Calculated properties

According to PET-OMat-S+D3(BJ) (machine-learned potential), Ga4Se3S [No. 8] has a formation energy per atom of -0.59 eV atom⁻¹.
According to GGA-PBEsol, In2SbAs [No. 1] has an average volume per atom of 31.3 A^3/atom.
At the MACE-MPA-0 (machine-learned potential) level, Ge2Sc2Te5 [No. 164] (remark: doubtful: it includes the strain energy of another functional's geometry) shows a formation energy per atom of -0.68 eV atom⁻¹.
According to GGA-PBE, BiSnBaNaO6 [No. 216] has an average volume per atom of 15.3 A^3/atom.
At the GGA-PBE level, W3GeSi5 [No. 44] (+0.8% biaxial strain in the (001) plane) (remark: doubtful) shows a density of states N(E) averaged over approximately EF ± 0.2 eV of 0.106 states/eV per atom.
At the PET-MAD-S 1.6 (machine-learned potential) level, B2 AlCo [No. 221] (at 10 GPa) shows an average volume per atom of 10.6 A^3/atom.
At the SevenNet-0 (machine-learned potential) level, Sn3Cu5 [No. 187] shows an average volume per atom of 17.1 A^3/atom.
At the GGA-PBEsol level, RuSi [Pnma] shows a theoretical band-gap energy of 0.00 eV. In the lab, RuSi (P213) shows a band gap of 0.31 eV (activated resistivity).
According to HSE, SiC [No. 194] (on the lattice of GeC) has a theoretical lowest direct bandgap of 1.265 eV. In the lab, unstrained SiC (3C, F-43m) shows a smallest direct gap of 6.0 eV (298 K).
According to r²SCAN, Si5C [No. 119] has a unit-cell edge length a of 3.580 angstrom, a c of 15.43 angstrom, a density of 2.559 g/cc, an average nearest-neighbor distance of 2.168 angstrom, a shortest C–neighbor distance in the first coordination shell of 2.050 angstrom and a longest C bond length in the first coordination shell of 2.050 angstrom.
At the rev-vdW-DF2 level, MoWS2Te2 [No. 156] (+2.25% shear strain between [1-100] and [11-20]) shows an average nearest-neighbor distance of 2.523 angstrom, a shortest S–neighbor distance in the first coordination shell of 2.426 angstrom and a longest S bond length in the first coordination shell of 2.448 angstrom.
According to PET-OMat-S (machine-learned potential), HfSnS4 [Cmmm] has a formation energy per atom of -0.84 eV atom⁻¹.
At the GGA-PBEsol level, K3NbO8 [I-42m] (+2% biaxial strain in the (110) plane, other dimensions held) shows a ΔE vs. the undeformed cell of 1.556 meV per atom and a mean in-plane stress (negative in compression) of 1.209 GPa.
According to GGA-PBE, W3TaN4 [No. 38] (-1% biaxial strain in the (001) plane) has a longest N bond length in the first coordination shell of 2.228 angstrom and an out-of-plane strain normal to (001) of 0.713 %.
At the GGA-PBE level, CrTa2B2 [No. 127] shows an average volume per atom of 11.4 A^3/atom.
According to CHGNet 0.3.0 (machine-learned potential), HgCd2MgO4 [No. 160] has an average volume per atom of 16.3 A^3/atom.
According to GGA-PBEsol, Rb [Fm-3m] has a density of 1.638 g/cc, an average nearest-neighbor distance of 4.967 angstrom, a unit-cell edge length a of 7.025 angstrom and an average nearest-neighbor distance at the 12-coordinate Rb site of 4.967 angstrom. When Rb (bcc, Im-3m) is measured, the density is 1532 kg/m³ (293 K).
At the GGA-PBEsol level, Ta2O5 [No. 65] (started as Cmmm) shows a unit-cell edge length a of 3.845 angstrom, a b lattice parameter of 13.02 angstrom, a c of 3.865 angstrom, a density of 7.585 g/cc, an average nearest-neighbor distance of 1.936 angstrom and a shortest Ta–X distance (X any atom) of 1.903 angstrom. As measured, Ta2O5 (rhombic) has a density of 8.2 g/cm³.
At the PBE+D3(BJ) level, MoWS4 [No. 187] (at 1.5 GPa) shows a minimum optical phonon frequency ω_min at the Γ point (imaginary modes negative) of 38.47 1/cm.
According to LAK, GaHf4N3 [No. 194] (remark: doubtful: it includes the strain energy of another functional's geometry) has a formation energy per atom of -1.47 eV atom⁻¹.
According to GFN1-xTB (tight binding), a two-dimensional structure of WSSe (+0.5% biaxial strain in its plane) has a ΔE vs. the undeformed cell of 0.612 meV per atom and an average in-plane stress (tensile positive) of 0.639 N/m.
At the LDA level, PdPt4 [No. 12] (+1% biaxial strain in the (001) plane) shows a density of states N(E) averaged over approximately EF ± 0.2 eV of 1.818 states/eV per atom.
According to GGA-PBEsol, MoReSSe3 [No. 156] has a density of states N(E) averaged over approximately EF ± 0.2 eV of 0.554 states/eV per atom and a largest atomic spin magnetic moment of 0.000 μB.
According to PBE+D3, In2GaP2As [Imm2] (-0.75% biaxial strain in the (001) plane) has an average volume per atom of 25.0 A^3/atom.